* Ag3Mg4Rh (space group #123): DFT-PBEsol computed band gap 0.00 eV
* Al2MnWO8 (space group Cmmm): PET-OMat-S (machine-learned potential) lowest optical phonon at the zone centre (negative if imaginary) 135.9 cm⁻¹
* CuY3(110) slab (space group #123), 7.3 Å slab: DFT-PBEsol work function 3.04 eV
* Ca4O5S3Sn2 (space group #6): GAM mean electron mass 0.35 m_e
* chalcopyrite magnesium germanium arsenide, substitutional molybdenum on the germanium site, 1/8 substitution: HISS+SOC computed gap between filled and empty levels 1.020 eV
* Ge6SSeTe4 (space group #156): rVV10 bulk modulus 35 GPa
* ErOF (space group R-3m): DFT-PBEsol lattice constant a 3.761 Å, lattice constant c 18.77 Å, density 8.765 g/cm³, mean distance to the nearest neighbour 2.294 Å, mean distance from Er to its 8 nearest neighbours 2.325 Å; vs experiment: a = 3.782, c = 18.81 Å (rhombohedral, hexagonal axes); ErOF (phase not stated): density 8.65 g/cm³
* Al10Cu3Ru2 (space group #2), neutral antisite aluminum on the copper sublattice (site 2 of 2), 30-atom host supercell: MVS density of states within about 0.4 eV of the Fermi level 0.354 states/eV per atom
* LaZnSi (space group P-6m2): PET-OMAD-S (machine-learned potential) energy of formation -0.62 eV/atom
* NaSi6 (space group #63): DFT-PBEsol lattice constant a 4.129 Å, lattice constant b 10.50 Å, lattice constant c 12.17 Å, density 2.410 g/cm³, mean distance to the nearest neighbour 2.480 Å, mean distance from Si to its 4 nearest neighbours 2.375 Å; vs experiment: a = 4.081, b = 10.579, c = 12.275 Å (on the paper's own axes), density 2.395 g/cm³
* YMnSiN (space group P4/nmm), (100) surface, 3.6 Å film: vdW-DF2 net moment 0.00 μB/atom
* Bi3S6Sc (space group #148): hybrid DFT (HSE06) computed widest gap near the Fermi level 2.580 eV, computed gap between filled and empty levels 2.580 eV
* HfSr2Te4 (space group #55), neutral tellurium vacancy (5-fold site), 28-atom simulation cell, with respect to the elemental phases: DFT-PBEsol defect formation energy 2.98 eV
* Cr2Fe (space group Fmmm), (001) surface, 11.9 Å film: SevenNet-0 (machine-learned potential) surface energy 2.07 J/m2
* SrCu (space group Pnma): DFT-PBEsol density of states within about 0.4 eV of the Fermi level 0.551 states/eV per atom
* Bi4SeY5(100) slab (space group #87), 19.4 Å slab: hybrid DFT (HSE06) work function 3.45 eV
* CoNi6Ge4 (space group P3m1), neutral Ge vacancy (next to 10 Ni), 33-atom cell, from the pure elements: DFT-PBEsol defect formation energy 1.57 eV
* OY4 (space group #221), neutral yttrium vacancy (12-fold site), supercell of 35 atoms, under yttrium-rich conditions: hybrid DFT (HSE06) (remark: doubtful: it includes the strain energy of another functional's geometry) defect formation energy 0.90 eV
* Pt5Zn4Zr (space group #123), neutral platinum interstitial, 40-atom host supercell: WC density of states within about 0.4 eV of the Fermi level 0.363 states/eV per atom
* C2TaZr (space group #12), neutral carbon interstitial, 32-atom host supercell: DFT-PBEsol largest shift of a host atom 0.331 Å
* Ru2V3W (space group #65): HSEsol density of states within about 0.4 eV of the Fermi level 0.707 states/eV per atom
* Co12NbTa3 (space group #187), neutral antisite tantalum on the cobalt sublattice (next to 8 Co, 1 Nb and 3 Ta), 48-atom host supercell: DFT-PBEsol density of states within about 0.4 eV of the Fermi level 1.015 states/eV per atom
* Ag9Mg2Sr (space group #12), substitutional zinc on the silver site (site 1 of 3), 1/27 substitution: hybrid DFT (HSE06) (remark: doubtful: it includes the strain energy of another functional's geometry) substitution energy -0.29 eV
* K3NaSn2Zn2 (space group #6), neutral potassium vacancy (site 2 of 3), 32-atom simulation cell, with respect to the elemental phases: hybrid DFT (HSE06) (remark: doubtful: it includes the strain energy of another functional's geometry) defect formation energy 1.35 eV